Compound	Space group	Case	Theory	Result	experiment
Lu<sub>2</sub>O<sub>2</sub>S (lutetium oxysulfide)	P-3m1, trigonal	-	PBE	magnetic moment per atom 0.0 μB/atom	-
Li2BaGeSe4	I-42m	-	r2SCAN+rVV10	cell volume per atom 25 Å^3/atom	-
Al2 Be1 O6 Ti1	P-1, triclinic	-	r2SCAN	E<sub>compound</sub> − E<sub>competing</sub> phases 42 meV/atom; cohesive energy (E<sub>coh</sub>) 6.49 eV atom⁻¹	-
Cr1 Li1 S2	I4<sub>1</sub>/amd, tetragonal	-	HSE06	calculated VBM–CBM gap 1.6 eV	-
Ba1 Sb1	Immm, orthorhombic	-	r2SCAN+rVV10	theoretical density 4.75 g/cm^3; E<sub>compound</sub> − E<sub>competing</sub> phases 82 meV/atom; cohesive energy (E<sub>coh</sub>) 3.65 eV atom⁻¹	-
Hg2 S1	Pnma, orthorhombic	-	r2SCAN+rVV10	theoretical density 9.54 g/cm^3; E<sub>compound</sub> − E<sub>competing</sub> phases 63 meV/atom; cohesive energy (E<sub>coh</sub>) 1.62 eV atom⁻¹	-
PdPtS2	Pmmm	-	r2SCAN+rVV10	theoretical density 8.19 g/cm^3; E<sub>compound</sub> − E<sub>competing</sub> phases 12 meV/atom; cohesive energy (E<sub>coh</sub>) 4.66 eV atom⁻¹	-
Cu2ZnO4	Imma	-	r2SCAN	heat of formation -0.8 eV atom⁻¹	-
Cr2 H1 Mo1 O6	Pmn2<sub>1</sub>, orthorhombic	-	r2SCAN+U	heat of formation -2.0 eV atom⁻¹	-
Al2 Ce1 Os3	P-3m1, trigonal	-	r2SCAN	cell volume per atom 16 Å^3/atom	-
Ba3HgGa2Al3	P-62m	-	r2SCAN	theoretical density 5.02 g/cm^3; E<sub>compound</sub> − E<sub>competing</sub> phases 38 meV/atom; cohesive energy (E<sub>coh</sub>) 2.98 eV atom⁻¹; DOS(E<sub>F</sub>) 0.39 per eV per atom	-
Li10Be2O7	P-1	-	PBE	calculated lowest direct bandgap 4.90 eV	-
CaNb2N2	R-3m	-	r2SCAN	shear modulus 132 GPa; Young's modulus E 326 GPa	-
Al1 Co1 Cr1 S4	Imma, orthorhombic	-	r2SCAN	theoretical density 3.60 g/cm^3; E<sub>compound</sub> − E<sub>competing</sub> phases 0 meV/atom; cohesive energy (E<sub>coh</sub>) 4.37 eV atom⁻¹	-
P3O2F11	P1	no spin	r2SCAN+D4	theoretical density 2.48 g/cm^3	-
B2 Mn1 O4	Pbcn, orthorhombic	-	r2SCAN+U	incompressibility 76 GPa	-
Mn1 O5 Si1 V1	Cc, monoclinic	-	r2SCAN+U	cell volume per atom 11 Å^3/atom	-
Cu1 Ge1 Hf1	Pnma, orthorhombic	-	r2SCAN	cell volume per atom 16 Å^3/atom	-
BiO<sub>2</sub> (bismuth dioxide)	P4<sub>2</sub>/mnm, tetragonal	-	r2SCAN	cell volume per atom 15 Å^3/atom	BiO2 (P21/m): volume 23.80 Å³/atom (298 K, diffraction)
Zr3Pd2CuGa3	P-62m	-	r2SCAN	shear modulus 45 GPa	-
fergusonite lanthanum niobate	C2/c, monoclinic	-	r2SCAN	theoretical density 5.85 g/cm^3; E<sub>compound</sub> − E<sub>competing</sub> phases -84 meV/atom; cohesive energy (E<sub>coh</sub>) 7.05 eV atom⁻¹	density 5.906 g/cm³ (monoclinic, powder, X-ray density, XRD unit cell)
HfSiS	Pnma	-	r2SCAN	heat of formation -1.0 eV atom⁻¹	-
Gd1 Mg3	Pm-3m, cubic	-	PBE	largest atomic magnetic moment 7.46 μB; magnetisation μ<sub>0M</sub> 0.00 T; absolute DOS spin polarization at E<sub>F</sub> 0.0 %; energy change from FM to the most stable non-FM ordering -104 meV per magnetic atom	-
Cr1 F6 K1 Sr1	I-4, tetragonal	-	r2SCAN+U	theoretical density 3.76 g/cm^3; E<sub>compound</sub> − E<sub>competing</sub> phases 38 meV/atom	-